DFT results

Calculations on Nb2CGe in P63/mmc (on the lattice of Nb2CIn) with GGA-PBEsol (remark: without LO-TO splitting) yield a maximum zone-center phonon frequency (no LO-TO splitting) of 620 1/cm. Calculations on B-Nb2O5 in C2/c, #15 (under uniaxial strain of -0.8% in the [010] direction) with GGA-PBEsol yield a hole effective mass (harmonic mean over directions) of 3.832 mₑ, an energy relative to the unstrained structure of 0.347 meV per atom and a uniaxial tensile stress (negative in compression) of -1.178 GPa. With GGA-PBEsol, we obtain for CrMoO6 in P4mm, #99 (remark: doubtful) a c lattice constant of 4.194 Å. With PET-MAD-S 1.6 (machine-learned potential), we obtain for ordered Hf0.2Zr0.6Ti0.2N in Cm, #8 (under uniaxial strain of +2.4% in the [001] direction) a mean atomic volume of 11.7 Å3/atom. Calculations on ordered SnS1.5Se0.5 in P3m1, #156 with optB88-vdW yield a mean atomic volume of 24.6 Å3/atom. Calculations on LiSrGaP2 in I-4m2, #119 (under uniaxial strain of -2% in the [110] direction) with HSE06@PBE yield a calculated band gap of 1.45 eV. Calculations on TiTaNbC3 in P3m1 with MACE-MPA-0 (machine-learned potential) yield a C44 of 230.6 GPa, a Voigt-Reuss-Hill Poisson ratio ν_VRH of 0.236, a vL (polycrystal) of 8.069 km/s, a transverse sound velocity vt of the polycrystalline aggregate of 4.741 km/s and a Debye temperature (elastic) of 705.2 K. Measurements on Ba3Al2Sn2 (Immm) find a volume of 35.41 Å³/atom (diffraction). With r²SCAN, we obtain for Ba3Al2Sn2 in Immm, #71 a mean atomic volume of 36.0 Å3/atom. Calculations on Cu7Ni in Fm-3m, #225 with WC yield a mean density of states in a window of roughly ±0.2 eV centred on EF of 0.327 states/eV per atom. With r²SCAN, we obtain for WVO4 in P21/c, #14 (spin polarization neglected) a mean density of states in a window of roughly ±0.4 eV centred on EF of 0.564 states/eV per atom. Calculations on CsCdBr3 in P63/mmc with r²SCAN yield a me* of 0.33 mₑ. Calculations on ordered InSb0.25As0.75 in P3m1, #156 ((0001) biaxial strain, ε = -1.6%) with GGA-PBEsol yield a mean atomic volume of 29.1 Å3/atom. With GGA-PBEsol, we obtain for ordered FeSn0.5Si0.5 in P-6m2, #187 (at p = 9 GPa) a net magnetization of 0.53 μB/atom. With GGA-PBEsol, we obtain for ordered Sn0.25Ge0.75Te in C2/m, #12 a ΔEf of -0.14 eV per atom. With GGA-PBEsol, we obtain for PtNiGeSi in P21/m, #11 a mean density of states in a window of roughly ±0.2 eV centred on EF of 0.346 states/eV per atom. With HSE06@PBE, we obtain for In5AlP6 in P-4m2, #115 a calculated Eg (direct) of 1.677 eV. With PBE+U, we obtain for Cs3CoGe2O7 in C2/c, #15 a calculated band gap on the k-point mesh, which may exceed the true gap (0 if below 0.1 eV) of 1.57 eV. With SevenNet-0 (machine-learned potential), we obtain for W2CoNi in Pmmm, #47 ((001) biaxial strain, ε = +0.75%) a mean atomic volume of 13.4 Å3/atom. With GGA-PBE, we obtain for Cu2CoNi in P2/m, #10 a net magnetization of 0.53 μB/atom. With MACE-MPA-0 (machine-learned potential), we obtain for ordered CdGe0.5Si0.5O3 in R3, #146 a C44 of 28.56 GPa, a Voigt-Reuss-Hill Poisson ratio ν_VRH of 0.340, a vL (polycrystal) of 6.016 km/s, a transverse sound velocity vt of the polycrystalline aggregate of 2.965 km/s and a Debye temperature (elastic) of 442.0 K. Calculations on ZnCd5Te6 in P31m, #157 with r²SCAN yield a mean atomic volume of 34.1 Å3/atom. Calculations on Ti2CO in R-3m, #166 ((11-20) biaxial strain, ε = -1%) with MACE-MPA-0 (machine-learned potential) yield an energy relative to the unstrained structure of 2.792 meV per atom and an average in-plane normal stress (+ tensile, − compressive) of -4.509 GPa. Calculations on ordered Hf0.5Zr0.5SeTe in Pm, #6 (under uniaxial strain of -1.6% in the [001] direction) with PBE+D3(BJ) yield a unit cell dimension a of 6.378 Å, a b-axis length of 3.811 Å, a c lattice constant of 6.473 Å, a mass density of 7.208 g/cm^3, a mean nearest-neighbour (NN) spacing of 2.727 Å and a shortest Hf–X distance (X in the first shell) of 2.639 Å. With GGA-PBE, we obtain for Fe4AuC2P in I4/mcm a net magnetization of 1.06 μB/atom. With GGA-PBEsol, we obtain for InGa2As3 in I-4m2, #119 ((001) biaxial strain, ε = -1.6%) a minimum optical phonon frequency ω_min at the Γ point (imaginary modes negative) of 52.49 1/cm. Calculations on NbW2MoSe8 in Pmm2 (+2% uniaxial strain along [001]) with rev-vdW-DF2 (remark: doubtful: the average over energy may be far from the value at the Fermi level itself, and can even change the other way) yield a mean density of states in a window of roughly ±0.4 eV centred on EF of 0.269 states/eV per atom. With GGA-PBEsol, we obtain for ZrPtGe2 in Pmn21, #31 ((010) biaxial strain, ε = +1.2%) a unit cell dimension a of 4.123 Å, a b-axis length of 6.061 Å, a c lattice constant of 5.609 Å, a mass density of 10.23 g/cm^3, a mean nearest-neighbour (NN) spacing of 2.596 Å and a shortest Zr–X distance (X in the first shell) of 2.755 Å. Calculations on SnC in P63mc, #186 with GGA-PBEsol yield a mass density of 6.811 g/cm^3, a mean nearest-neighbour (NN) spacing of 2.179 Å, a unit cell dimension a of 3.558 Å, a c lattice constant of 23.26 Å and a ⟨dNN⟩ (Sn site, 4-fold coordination) of 2.179 Å. With PBE+D3, we obtain for InAlO3 in R3c (+3% biaxial strain in the (11-20) plane) a calculated band gap of 2.15 eV. With PBE+D3(BJ), we obtain for TiPtS2Se2 in P2/m a unit cell dimension a of 5.683 Å, a b-axis length of 3.544 Å, a c lattice constant of 5.899 Å, a mass density of 6.516 g/cm^3, a mean nearest-neighbour (NN) spacing of 2.456 Å and a lattice angle β of the conventional cell of 94.19 °. With PET-OMat-S (machine-learned potential), we obtain for YScInN3 in I4mm (+1.5% biaxial strain in the (110) plane) an energy relative to the unstrained structure of 4.948 meV per atom and an average in-plane normal stress (+ tensile, − compressive) of 3.862 GPa. Calculations on PbBi2ZrO6 in R3 (R3 order with 40% unlike pairs) with DFT-LDA yield an energy per atom referenced to the R3-ordered phase with 100% unlike pairs of -17.43 meV per atom.